Calculated properties

* CdCl2 in Pnnm, #58: r2SCAN+D4 effective mass of electrons 0.36 m_0
* LaPd3S4 in Pm-3n, #223, (2 1 1) facet: r2SCAN+rVV10 surface energy σ 1.01 J/m²
* BN in Fmm2, #42: r2SCAN+rVV10 volume per atom 8.9 Å3/atom [measured: BN (F-43m): volume = 5.91 Å³/atom (diffraction)]
* YBiCl6 in R-3, #148: HSE06 computed band-gap energy 4.56 eV
* Ti4MoSiSb2 in I4/mcm, #140, (1 0 1) facet: r2SCAN E_vac − EF 3.91 eV
* Mg2Zn11 in Pm-3, #200: PBEsol magnetic moment 0.00 μ_B/atom
* RbCaH3 in Pm-3m: r2SCAN mass per unit volume 2.32 g cm⁻³, E_hull (compound itself excluded from the hull) 9 meV atom⁻¹, crystal binding energy relative to isolated atoms 2.46 eV atom⁻¹
* Ba4ZnN3F in I4mm, #107, (1 1 0) facet: r2SCAN+rVV10 depth of the valence band maximum below the vacuum level in semilocal DFT 2.36 eV, electron affinity at the semilocal level 2.02 eV